Computed values

tungsten molybdenum vanadium carbide WMo3VC5 [Amm2], -1% uniaxial strain along [001] by r²SCAN -> cell volume per atom 10.1 Å³ per atom
La-Lu-In compound La3LuIn4 [P4/mmm] by r²SCAN -> cell volume per atom 29.3 Å³ per atom
LaSi3 [Pm-3m] by PBEsol -> cell volume per atom 19.1 Å³ per atom
Sr4N2FBr [R-3m] by r²SCAN -> cell volume per atom 21.7 Å³ per atom
brownmillerite Fe2Sr2O5 [Pbcm], +1.6% uniaxial strain along [010] by r²SCAN -> cell volume per atom 13.6 Å³ per atom [expt.: unstrained Fe2Sr2O5 (Ima2): volume = 13.57 Å³/atom (diffraction)]
barium ruthenium mercury nitride Ba2RuHgN [P4/mmm] by MACE-MPA-0 (machine-learned potential) -> cell volume per atom 28.2 Å³ per atom
HfZr2Ag [P4/mmm], +1% biaxial strain in the (110) plane by PBEsol -> cell volume per atom 20.8 Å³ per atom
lithium radium titanium selenide Li2RaTiSe4 [I-42m] by HSE06 -> cell volume per atom 27.1 Å³ per atom
W8Pt [I4/mmm] by PET-OMat-S (machine-learned potential) -> cell volume per atom 16.2 Å³ per atom
Sc-Ti-Cr compound ScTi2Cr3 [P4/mmm], +3.6% biaxial strain in the (001) plane by PBEsol (remark: doubtful) -> cell volume per atom 15.7 Å³ per atom
hafnium titanium selenide HfTiSe4 [C2] by rVV10 -> cell volume per atom 24.2 Å³ per atom
HfVS3Te [P3m1], +3% biaxial strain in the (0001) plane by r2SCAN+rVV10 -> cell volume per atom 23.6 Å³ per atom
Hg3Zn3Se4Te2 [Cm], -0.8% biaxial strain in the (100) plane by Stillinger-Weber (force field) -> cell volume per atom 27.0 Å³ per atom
platinum nickel germanide PtNi3Ge2 [P-6m2] by PET-OMat-S (machine-learned potential) -> cell volume per atom 13.2 Å³ per atom
barium ruthenium magnesium nitride Ba2RuMgN [P4/mmm] by HSE06 -> cell volume per atom 26.2 Å³ per atom
Ba2CdSn2O7 [I4/mmm], at 10 GPa by PET-OMAD-S (machine-learned potential) -> cell volume per atom 13.8 Å³ per atom
C10H16N2Se2 [P-1], at 1 GPa by r2SCAN+D3(BJ) -> cell volume per atom 9.7 Å³ per atom
CO2 [Pbcn] by rVV10 -> cell volume per atom 14.2 Å³ per atom [expt.: CO2 (Pa-3): volume = 14.82 Å³/atom (150 K, diffraction)]
iron niobium fluoride FeNbF6 [Fm-3m] by r²SCAN -> cell volume per atom 16.0 Å³ per atom [expt.: FeNbF6 (R-3): volume = 14.85 Å³/atom (diffraction)]
Pb3Mg3Se5Te [P3m1] by HSE06 -> cell volume per atom 33.0 Å³ per atom
YTi2N3 [I4/mmm] by PBEsol -> cell volume per atom 11.0 Å³ per atom
SbScO3 [R3m] by PBEsol -> cell volume per atom 14.5 Å³ per atom
Co-In compound Co2In3 [P-3m1] by r²SCAN -> cell volume per atom 17.9 Å³ per atom
LiIO3 [P6_3], -1% uniaxial strain along [0001] by LDA -> cell volume per atom 12.0 Å³ per atom [expt.: unstrained LiIO3 (P63): volume = 13.44 Å³/atom (diffraction)]
Co-Cu-In compound CoCu3In4 [P4/mmm] by PBEsol -> cell volume per atom 16.0 Å³ per atom
C4H4TlI3N2 [P-1], at 2 GPa by rVV10 -> cell volume per atom 17.7 Å³ per atom
Hf2AuAl [I4/mmm] by PBEsol -> cell volume per atom 18.2 Å³ per atom
Ta-Ir-Mn compound Ta2Ir5Mn [Amm2] by PBEsol -> cell volume per atom 14.4 Å³ per atom
Ti-Co-Al compound TiCo2Al5 [I4/mmm] by BEEF-vdW -> cell volume per atom 13.8 Å³ per atom
Sn3TiSSe7 [Pm] by r2SCAN+rVV10 -> cell volume per atom 25.1 Å³ per atom
AlIn3N2As2 [P3m1] by r2SCAN+SOC -> cell volume per atom 19.9 Å³ per atom
layered perovskite MoSr2O4 [I4/mmm], +1% uniaxial strain along [001] by CHGNet 0.3.0 (machine-learned potential) -> cell volume per atom 15.1 Å³ per atom